Computed values

r²SCAN+D3(BJ) run on TaWSe3Te [P3m1], under +3% shear between [0001] and [1-100] finished: average nearest-neighbor distance = 2.592 Å, min. Ta–1NN distance = 2.560 Å, maximum first-shell Ta–neighbour separation r_max = 2.769 Å
HSEsol run on Hg3S2Se [Cmc2_1], at the lattice parameters of Cd3S2Se finished: calculated lowest direct bandgap = 0.218 eV
HSE06 run on Lu2Ge2O7 [C2/m], at the lattice parameters of Sc2Ge2O7 finished: calculated bandgap = 6.21 eV
r²SCAN run on AgAl [I4_1/amd] finished: cell volume per atom = 16.5 Å³/atom; vs measured: AgAl (R-3m): volume 17.18 Å³/atom (diffraction)
r²SCAN+D3(BJ) run on RbAg3Se2 [P-3m1] (remark: doubtful: it includes the strain energy of another functional's geometry) finished: E_f = -0.44 eV/atom
r²SCAN+D3(BJ) run on LaHI2 [P6_3/mmc] finished: cell volume per atom = 30.0 Å³/atom
HSE06 run on SrCa2Ga4 [Immm], +3.6% biaxial strain parallel to (001), zero out-of-plane strain finished: softest optical mode frequency at q = 0 (negative if unstable) = 61.37 cm^-1
PBEsol run on Zn5S2SeTe2 [R3m], +1.5% uniaxial strain along [1-100] finished: cell volume per atom = 23.4 Å³/atom
r²SCAN run on In4AlP3Sb2 [Imm2], pressurized to 2 GPa finished: softest optical mode frequency at q = 0 (negative if unstable) = 31.68 cm^-1
PBEsol run on K2SF6 [Fm-3m] finished: cell volume per atom = 15.4 Å³/atom
HSE06 run on Ca2AuBi [Fm-3m], -2.25% biaxial strain in the (001) plane, other dimensions held finished: average nearest-neighbor distance = 3.246 Å, min. Au–1NN distance = 3.246 Å, maximum first-shell Au–neighbour separation r_max = 3.246 Å
PBEsol run on Ag2SrO2 [C2/c] finished: volumetric mass density = 6.719 g/cm³, average nearest-neighbor distance = 2.130 Å, lattice angle β of the conventional cell = 126.9 degrees
PBEsol run on Ti4Mo3Pt [Pmmm] finished: cell volume per atom = 15.2 Å³/atom
PBEsol run on BaZnBiH [P3m1] finished: cell volume per atom = 23.6 Å³/atom
HSE06 run on La5Ag [P4/mmm], ε_biax = +2% in the (110) plane finished: cell volume per atom = 35.8 Å³/atom
PET-OMAD-S (machine-learned potential) run on Ga2STe2 [Imm2] finished: E_f = -0.39 eV/atom
MACE-MPA-0 (machine-learned potential) run on La2CoNiO6 [R-3], under +1.2% shear between [11-20] and [1-100] finished: softest optical mode frequency at q = 0 (negative if unstable) = 36.13 cm^-1
PET-OMAD-S+D3(BJ) (machine-learned potential) run on BaSr2CaSe4 [P2/m], -1% axial strain in the [100] direction finished: cell volume per atom = 28.8 Å³/atom
MS2 run on Na4ZnAs2 [R-3m], -2.4% biaxial strain parallel to (0001), zero out-of-plane strain finished: calculated bandgap = 0.94 eV
PBEsol run on Nb2B3 [Imm2] finished: cell volume per atom = 10.5 Å³/atom
r²SCAN+D3(BJ) run on InSbO4 [P21/c] finished: E_f = -1.77 eV/atom
PBEsol run on MgSO4 [I-4], -1% axial strain in the [001] direction finished: strain energy per atom = 0.133 meV atom⁻¹, uniaxial normal stress (compression negative) = -0.145 GPa
AM05+SOC run on orthorhombic PtSi [Pnma] finished: DOS near EF (about ±0.2 eV) = 0.252 states/eV per atom
HSE06 run on CaCu2Sn2 [C2/m] finished: softest optical mode frequency at q = 0 (negative if unstable) = 97.26 cm^-1